compound  space group  system  method  remark  result  lab value
stannite Cu₂GeHgS₄  I-42m, no. 121  shear strain of +2.25% between the [001] and [110] directions  PBEsol  -  lowest q = 0 optical phonon frequency ν_opt (minus sign if imaginary) 44.53 cm-1  -
Al₃B₂N₅  R3m, no. 160  -  LDA  -  average volume per atom 8.5 Å3/atom  -
Al₂HfZn₃  P4/mmm, no. 123  -  PET-MAD-S 1.6 (machine-learned potential)  -  lowest q = 0 optical phonon frequency ν_opt (minus sign if imaginary) 103.5 cm-1  -
NiCoO2  R-3m  +3.6% biaxial strain in the (0001) plane  HSE06  without LO-TO splitting  ω_max(Γ) 766 cm-1  -
TiZn₂  P-3m1, no. 164  at the lattice parameters of ScZn₂  HSE06  -  average DOS within approximately ±0.2 eV of the Fermi level 0.482 states/eV per atom  -
TiZn2Si  P4/mmm  -1% biaxial strain in the (001) plane  r2SCAN  -  unit-cell edge length a 3.720 angstrom; c lattice constant 3.995 angstrom; ρ 6.209 g/cm^3; mean nearest-neighbor separation 2.631 angstrom; minimum first-shell coordination distance d_min of Si 2.631 angstrom; maximum first-shell bond length around silicon 2.729 angstrom  -
Mg₄PbPt₂SnSr₂  Amm2, no. 38  -  optB88-vdW  -  average volume per atom 25.5 Å3/atom  -
AlBiF₆  R-3, no. 148  -  DD-RSH-CAM  -  calculated band-gap energy 9.96 eV  -
HfO₄Si  I4₁/amd, no. 141  +1% [001] uniaxial strain  SCAN+rVV10  -  average volume per atom 10.6 Å3/atom  unstrained HfO4Si (I41/amd): volume = 10.73 Å³/atom (diffraction)
LaPdYZn  Amm2, no. 38  -  PBEsol  -  lowest q = 0 optical phonon frequency ν_opt (minus sign if imaginary) 73.25 cm-1; dimensionless electron–phonon coupling λel-ph 0.731; electron mean free path (EMFP) at 300 K 2.027 nm  -
Cd₆S₂SeTe₃  Cm, no. 8  -  HSE06  -  highest phonon frequency at q = 0 for the cell used in the calculation 257.0 cm-1; Cd₆S₅Se–Cd₆Te₅Se mixing energy (P31m endmembers as reference) 18.52 meV atom⁻¹  -
FrSr2F5  I4/mmm  -  MS0  -  electron band mass 0.49 m_e  -
cubic perovskite BaMoO₃  -  -  HSE06  -  calculated band-gap energy 0.00 eV  -
LaS₂Tl  R3m, no. 160  -  SCAN0  -  calculated Eg (direct) 4.251 eV  -
Ag₂SiTe₄Zn  I-42m, no. 121  -  r2SCAN  -  average volume per atom 30.0 Å3/atom  -
GeS₂  I-42d, no. 122  (110)-plane biaxial strain: -1.2%  MACE-MPA-0 (machine-learned potential)  -  lowest q = 0 optical phonon frequency ν_opt (minus sign if imaginary) 82.25 cm-1  -
CsGeIO₆  P312, no. 149  at the lattice parameters of RbGeO₆I  r2SCAN  without LO-TO splitting  ω_max(Γ) 732 cm-1  -
RhNi2AgAl4  P4/mmm  -  HSE06  without LO-TO splitting  ω_max(Γ) 344 cm-1  -
CoNi₂  I4/mmm, no. 139  (001)-plane biaxial strain: -0.5%  EAM (force field)  -  average volume per atom 11.7 Å3/atom  -
CuLaS₃Sn  P2₁/m, no. 11  -  PBEsol  -  transverse acoustic velocity vT in polycrystalline form 1.780 km/s; Debye temperature from elastic constants 208.9 K  -
CdF₆Si  R-3, no. 148  -  r2SCAN  without LO-TO splitting  ω_max(Γ) 711 cm-1  -
LaPRu  P4/nmm, no. 129  -  GAM  -  average DOS within approximately ±0.2 eV of the Fermi level 0.399 states/eV per atom  -
GeTi  Cmcm, no. 63  -  HSE06  doubtful: it includes the strain energy of another functional's geometry  heat of formation -0.64 eV atom⁻¹  -
β-BrHfN  -  -  LDA  without LO-TO splitting  ω_max(Γ) 620 cm-1  -